DFT results

According to r2SCAN meta-GGA, monoclinic MnSb₂S₄ has an atomic volume of 24.7 Å³ per atom. In the lab, MnSb2S4 (Pnma) shows a volume of 22.45 Å³/atom (diffraction).